{"compound": "orthorhombic Sr4Sb2Se", "space_group": "Pbam", "method": "r²SCAN+rVV10", "formation energy [eV/atom]": -1.49}
{"compound": "monoclinic Sc4Mo5C9", "space_group": "C2/m", "method": "r²SCAN", "formation energy [eV/atom]": -0.39}
{"compound": "full-Heusler Fe2TiGe", "space_group": "Fm-3m", "method": "GGA-PBEsol", "formation energy [eV/atom]": -0.56}
{"compound": "triclinic MgNi3O7", "space_group": "P-1", "method": "r²SCAN", "formation energy [eV/atom]": -1.22}
{"compound": "rhombohedral TiTa7", "space_group": "R-3m", "method": "GGA-PBEsol", "formation energy [eV/atom]": 0.02}
{"compound": "Cs4MgBi2", "space_group": "R-3m", "method": "r²SCAN", "formation energy [eV/atom]": -0.51}
{"compound": "rhombohedral La6Ag3ZnIn3Se16", "space_group": "R3c", "method": "r²SCANh", "formation energy [eV/atom]": -1.50}
{"compound": "orthorhombic GdFe3O6", "space_group": "Pnma", "method": "r²SCAN", "formation energy [eV/atom]": -2.16}
{"compound": "triclinic Al2Ge4O11", "space_group": "P-1", "method": "r²SCAN+D4", "formation energy [eV/atom]": -2.22}
{"compound": "tetragonal KNiO2", "space_group": "I-42d", "method": "r²SCAN+U", "formation energy [eV/atom]": -1.20}
{"compound": "cubic Ag2MoO4 (silver(I) molybdate)", "space_group": "Fd-3m", "method": "r²SCAN+U", "formation energy [eV/atom]": -1.23, "lab value": "formation enthalpy = -840.9 kJ/mol, or -1.245 eV per atom"}
{"compound": "VTc6Ge", "space_group": "P4/mmm", "system": "no spin", "method": "r²SCAN", "formation energy [eV/atom]": -0.05}
{"compound": "orthorhombic KCuCrO4F", "space_group": "Pna21", "method": "r²SCAN", "formation energy [eV/atom]": -1.85}
{"compound": "orthorhombic PdP2 (palladium diphosphide)", "space_group": "Cmce", "method": "rev-vdW-DF2", "formation energy [eV/atom]": -0.23}
{"compound": "Cs8Zn3BeTi4O16", "space_group": "I-4", "method": "r²SCAN", "formation energy [eV/atom]": -2.44}
{"compound": "W2Si3O12", "space_group": "R-3c", "method": "r²SCAN", "formation energy [eV/atom]": -2.63}